Computed values

| formula | space group | system | theory | remark | result | experiment |
|---|---|---|---|---|---|---|
| Nb2S3Se | P3m1 | at 1.5 GPa | PBE+D3(BJ) | - | V/N 18.8 Å^3/atom | - |
| Ge₂InSbTe₅ | #156 | -0.5% axial strain in the [112̄0] direction | rev-vdW-DF2 | - | V/N 29.8 Å^3/atom | - |
| Pt₃Fe | #221 | same cell size and shape as Ni₃Fe | r2SCAN | - | N(E) within ~0.2 eV of EF 0.813 states/eV per atom; average vF 4.708 10⁵ m/s; spin polarisation near the Fermi level -34.55 %; maximum local spin moment 3.012 μ_B | unstrained Pt3Fe (Cu3Au type, Pm-3m): ordered moment = 3.3 μB (for Fe, 0 K, saturation moment) |
| Sn₂Si₃C₅ | #8 | - | PW91 | doubtful: it includes the strain energy of another functional's geometry | E_f 0.25 eV/atom | - |
| In₂GaPAs₂ | #44 | +0.5% isotropic strain within the (100) plane | PBE | without LO-TO splitting | highest Γ-point phonon frequency 302 cm⁻¹ | - |
| Sn₃Si | #156 | - | r2SCAN | - | V/N 31.2 Å^3/atom | - |
| NbSe2 | - | sheet, -1.2% biaxial strain in its plane | PBE | - | vacuum work function 5.49 eV | - |
| orthorhombic cesium lead bromide | - | +2.4% isotropic strain within the (001) plane | PBE | - | computed minimum direct energy gap 2.916 eV | - |
| ZrTiN₂ | #187 | - | PBE | - | N(E) within ~0.2 eV of EF 0.616 states/eV per atom; average vF 2.717 10⁵ m/s; spin polarisation near the Fermi level 24.24 %; maximum local spin moment 0.303 μ_B | - |
| Al₈As₇Sb | #6 | - | r2SCAN | - | computed electronic band gap 1.64 eV | - |
| Ta₂As₃P | #8 | +2% axial strain in the [001] direction | PBE | - | V/N 18.0 Å^3/atom | - |
| TlBi₂ | #191 | - | PBE+SOC | doubtful | average vF 9.169 10⁵ m/s | - |
| titanium monosilicide (TiSi) | #194 | - | rSCAN | - | average vF 3.526 10⁵ m/s | - |
| ZrMo₂ReS₈ | #156 | +1.2% isotropic strain within the (0001) plane | GFN1-xTB (tight binding) | doubtful: it relaxed to a cell whose proportions differ from the given one's by over 8% | V/N 18.8 Å^3/atom | - |
| Ti₂SnO₆ | #21 | - | PBEsol | - | me* 1.59 m₀ | - |
| Pb₄SSe₂Te | #6 | - | AM05 | - | computed minimum direct energy gap 1.090 eV | - |
| TiSnS₂Se₂ | #156 | - | r²SCAN+D3(BJ) | - | harmonic mean of the directional hole effective masses 0.202 m₀ | - |
| SnGeO₄ | #30 | - | PBEsol | - | unit-cell parameter a 5.016 Å; b 4.567 Å; c lattice constant 5.551 Å; density ρ 6.669 g cm⁻³; mean nearest-neighbor separation 1.898 Å | - |
| SnGeSe₂ | #31 | -2.25% isotropic strain within the (010) plane | rev-vdW-DF2 | doubtful: the gap is so narrow that the bands may be crossed or inverted | computed minimum direct energy gap 0.567 eV | - |
| hafnium silicate (HfSiO₄) | #5 | pressurized to 3 GPa | PET-MAD-S 1.6 (machine-learned potential) | - | V/N 14.1 Å^3/atom | HfSiO4 (I41/amd) at ambient pressure: volume = 10.73 Å³/atom (diffraction) |
| GaIn₃N₄ | #156 | shear strain of +3.6% between the [112̄0] and [0001] directions | GFN1-xTB (tight binding) | - | elastic strain energy 1.747 meV atom⁻¹; shear stress σs 0.962 GPa | - |
| CaCdBr₄ | #10 | +1.5% axial strain in the [001] direction | PBE+D3(BJ) | - | unit-cell parameter a 6.269 Å; b 4.082 Å; c lattice constant 7.177 Å; density ρ 4.269 g cm⁻³; mean nearest-neighbor separation 2.827 Å; shortest Ca nearest-neighbour distance 2.879 Å | - |
| Ga2B3As5 | R3m | - | r2SCAN | - | V/N 17.2 Å^3/atom | - |
| ZnTe | F-43m | -1.5% uniaxial strain along [110] | PBE | - | density ρ 5.468 g cm⁻³; mean nearest-neighbor separation 2.666 Å; shortest Zn nearest-neighbour distance 2.666 Å; distance from Zn to its farthest first-shell neighbor 2.675 Å; average Poisson strain 0.413 % | unstrained ZnTe (F-43m): density = 5.7 g/cm³ (300 K) |
| CaSrSn₂O₆ | #123 | - | PBEsol | - | density ρ 5.791 g cm⁻³; mean nearest-neighbor separation 2.184 Å; unit-cell parameter a 4.044 Å; c lattice constant 8.086 Å; average Sn-site bond length (6 nearest neighbors) 2.022 Å | - |
| L12 VPt₃ | - | -0.5% isotropic strain within the (111) plane | PET-OMat-S (machine-learned potential) | - | V/N 14.9 Å^3/atom | unstrained VPt3 (Pm-3m): volume = 14.49 Å³/atom (diffraction) |
| NiCu3Al4 | P4/mmm | +1.5% biaxial strain in the (110) plane, other dimensions held | PBEsol | - | mean nearest-neighbor separation 2.535 Å; shortest Al nearest-neighbour distance 2.495 Å; distance from Al to its farthest first-shell neighbor 3.027 Å | - |
| VW₃ | #65 | - | r²SCAN+SOC | - | N(E) within ~0.2 eV of EF 0.446 states/eV per atom; average vF 5.738 10⁵ m/s | - |
| InGa₃Se₄ | #156 | - | PET-OMat-S+D3(BJ) (machine-learned potential) | - | V/N 25.7 Å^3/atom | - |
| La₂CdSnO₆ | #14 | - | PBE0@PBE | - | computed electronic band gap 3.46 eV | - |
| HfPtS4 | P2/m | -2.4% biaxial strain in the (100) plane | SevenNet-0+D3(BJ) (machine-learned potential) | - | min. optical phonon freq. at Γ (imag. as negative) 41.68 cm⁻¹ | - |
| D022 TaAl3 | I4/mmm | - | SevenNet-0 (machine-learned potential) | without LO-TO splitting | highest Γ-point phonon frequency 310 cm⁻¹ | - |